* C40 Si2V in P6422, No. 181: r²SCAN incompressibility 188 GPa [experimental value: bulk modulus 167.2 GPa (single crystal, Hill average of measured single-crystal elastic constants)]
* AuLaO2 in P63/mmc, No. 194: r²SCAN incompressibility 106 GPa
* B2Co2Y in I4/mmm, No. 139: r²SCAN incompressibility 155 GPa
* TaFeB3 in Cmcm: r²SCAN incompressibility 269 GPa
* BFe4Lu in P6/mmm, No. 191: r²SCAN incompressibility 162 GPa
* KReO4 in I41/a: r²SCAN incompressibility 25 GPa [experimental value: bulk modulus 18 GPa]
* SrCo4O8 in C2/m: r2SCAN+U incompressibility 102 GPa
* Ca2K3O6Sb in C2/m, No. 12: r²SCAN incompressibility 80 GPa